Simulation summary

With r2SCANh, we obtain for Ba3Tb2P4S16 [Pbcn, orthorhombic] an enthalpy of formation of -1.42 eV atom⁻¹. With HSE06+D3, we obtain for rock-salt SrSe [Fm-3m] a cell parameter a of 6.161 Å. In the lab, it shows a = 6.232 Å. Calculations on almandine garnet Fe3Al2Si3O12 with PBE0 yield a cell parameter a of 11.526 Å. As measured, it has a = 11.526 Å (almandine). With r2SCAN0, we obtain for K3SmGa3B12S12I [P6_322, hexagonal] a cell parameter a of 12.882 Å and a lattice parameter c of 9.307 Å. When it is measured, a = 12.921, c = 9.318 Å (293 K, diffraction). Calculations on cubic SiB6 with rev-vdW-DF2 yield a cell volume per atom of 10.1 A^3/atom. In the lab, it shows a volume of 10.06 Å³/atom (diffraction). With MS2, we obtain for Tl3AsSe3 [R3m, rhombohedral] a cell volume per atom of 28.7 A^3/atom. Measurements on it find a volume of 28.50 Å³/atom (diffraction). With MS2, we obtain for paraelectric CsH2PO4 a speed of sound for longitudinal waves of 3.33 km s⁻¹, a shear sound velocity of 1.77 km s⁻¹ and a Debye temperature (ΘD) of 228 K. With r2SCANh, we obtain for Na2CdGe2Se6 [Cc, monoclinic] a computed band-gap energy of 2.54 eV. With rev-vdW-DF2, we obtain for NaCl-type BaS a cell parameter a of 6.376 Å. As measured, it has a = 6.38 Å (cF8). Calculations on corundum-type Rh2O3 with PBEsol yield a cell volume per atom of 10.4 A^3/atom. With r2SCANh, we obtain for La5Si3 [I4/mcm] a net magnetic moment μ of 0.03 μ_B/atom. Calculations on CsSCN [Pnma, orthorhombic] with HSE06 (remark: from a calculation that gave no moduli) yield a stiffness matrix element C11 of 17.7 GPa, a stiffness matrix element C12 of 4.2 GPa, a stiffness matrix element C13 of 11.0 GPa, a stiffness matrix element C33 of 20.9 GPa, a stiffness matrix element C44 of 0.4 GPa and a stiffness matrix element C66 of 1.8 GPa. With r2SCAN, we obtain for WCl4 [C2/m, monoclinic] a net magnetic moment μ of 0.00 μ_B/atom. With r2SCAN+D4, we obtain for KEuSiS4 [P2_1, monoclinic] an enthalpy of formation of -1.49 eV atom⁻¹. Calculations on NdScO3 [Pnma] with vdW-DF2 yield a bulk modulus K of 150 GPa. Calculations on C14 ScFe2 [P6_3/mmc, hexagonal] with PET-OMATPES (a learned potential that was trained on r2SCAN), at its own relaxed structure and not DFT's yield an enthalpy of formation of -0.16 eV atom⁻¹.